YNbO4 in P21/c
functional: PBEsol
Y-site bond length averaged over the 6 nearest neighbours: 2.250 Å

TaVO$_5$ in Pm, no. 6, at 6 GPa
functional: PBEsol
average volume per atom: 12 A^3/atom
measured: TaVO5 (Pnma) at ambient pressure: volume 16.19 Å³/atom (diffraction)

2H-gallium phosphide
functional: r2SCAN
average volume per atom: 21 A^3/atom
measured: GaP (F-43m): volume 20.24 Å³/atom (diffraction)

Ba3ZrTi2O9 in P4mm, -0.5% uniaxial strain along [001]
functional: r2SCAN
average volume per atom: 14 A^3/atom

Sb$_2$TaNbS$_8$, free-standing 2D crystal
functional: PBEsol
average distance from each atom to its closest neighbor: 2.475 Å
vertical height h between the lowest and highest atoms: 2.904 Å
unit-cell edge length a: 7.084 Å
b lattice parameter: 12.99 Å
mean first-shell distance at the S site: 2.917 Å

zinc blende gallium nitride, (110) in-plane biaxial strain of +1.2%
functional: PW91
remark: without LO-TO splitting
highest-frequency Γ mode without LO–TO splitting: 548 1/cm
measured: unstrained GaN (F-43m): highest zone-centre phonon 552 cm⁻¹

CuO in P42/mmc, +1% uniaxial strain along [110]
functional: PET-MAD-S 1.6 (machine-learned potential)
remark: without LO-TO splitting
highest-frequency Γ mode without LO–TO splitting: 544 1/cm
measured: unstrained CuO (monoclinic tenorite, C2/c): highest zone-centre phonon 633.5 cm⁻¹ (powder, in situ Raman)

wurtzite magnesium telluride, (10$\bar{1}$0) in-plane biaxial strain of -1.5%
functional: r2SCAN+SOC
m$_e$*: 0.19 m_e

TlBiW$_2$O$_6$ in Pmm2, no. 25
functional: r2SCAN
enthalpy of formation: -1.5 eV per atom

CuPt-ordered InGaSb2 in R3m
functional: PBE
calculated band gap: 0.0 eV
measured: Ga0.5In0.5Sb (alloy, F-43m): band gap 0.34 eV

Ga$_5$C$_3$N in P6$_3$mc, no. 186
functional: PET-OMat-S (machine-learned potential)
enthalpy of formation: 0.3 eV per atom

NaBiSeTe in P3m1, no. 156
functional: PBEsol
enthalpy of formation: -0.4 eV per atom

CdCuO$_2$ in P3m1, no. 156
functional: MACE-MPA-0 (machine-learned potential)
single-crystal elastic constant C44: 8.93 GPa
Poisson's ratio (Hill): 0.428
longitudinal wave speed c$_L$ in a polycrystal: 4.372 km/s
speed of sound (shear waves, polycrystal): 1.552 km/s
elastic-constant Debye temperature T$_D$: 216.8 K

NaCsNbSe2 in P3m1
functional: PET-OMat-S (machine-learned potential)
average volume per atom: 30 A^3/atom

InBN2 in P-4m2
functional: PET-OMat-S (machine-learned potential)
single-crystal elastic constant C44: 110.7 GPa
Poisson's ratio (Hill): 0.275
longitudinal wave speed c$_L$ in a polycrystal: 7.358 km/s
speed of sound (shear waves, polycrystal): 4.097 km/s
elastic-constant Debye temperature T$_D$: 626.3 K

ZrTiO$_4$ (zirconium titanate) in Cmmm, no. 65, -1.5% [001] uniaxial strain
functional: HSE06
calculated band gap: 3.6 eV
measured: unstrained ZrTiO4 (alloy, Pbcn): band gap 3.65 eV (diffuse reflectance at room temperature)

Fe6BC in Pmc21
functional: PBE
unit-cell edge length a: 6.633 Å
b lattice parameter: 4.437 Å
unit cell dimension c: 5.214 Å

AuAsF$_4$ in Cmmm, no. 65
functional: r2SCAN+D3(BJ)
enthalpy of formation: -1.3 eV per atom

Li$_5$PS$_4$Cl$_2$ in Amm2, no. 38, +0.75% [010] uniaxial strain
functional: TPSS
hole effective mass m$_h$* harmonically averaged over directions: 1.526 m_e

ordered PbS0.2Se0.2Te0.6 in I4mm, +1.6% uniaxial strain along [001], other dimensions held
functional: PBE
total energy per atom referenced to zero strain: 1.135 meV/atom
stress along the uniaxial loading direction (positive for tension): 0.647 GPa

LaYAlGaO$_6$ in R3, no. 146, (0001) in-plane biaxial strain of +3%
functional: SevenNet-0+D3(BJ) (machine-learned potential)
total energy per atom referenced to zero strain: 23.26 meV/atom
average of the two in-plane principal stresses (tension taken as positive): 10.93 GPa

V$_4$C$_3$N in Pm$\bar{3}$m, no. 221
functional: PBEsol
remark: without LO-TO splitting
highest-frequency Γ mode without LO–TO splitting: 659 1/cm

Hf4CN3 in C2/m, C2/m order with 38% unlike pairs
functional: PET-OMAD-S (machine-learned potential)
energy relative to the C2/m ordering with 46% unlike pairs: 4.935 meV/atom

Ta$_5$NbC$_6$ in C2/m, no. 12
functional: PBEsol
average DOS within approximately ±0.4 eV of the Fermi level: 0.313 states/eV per atom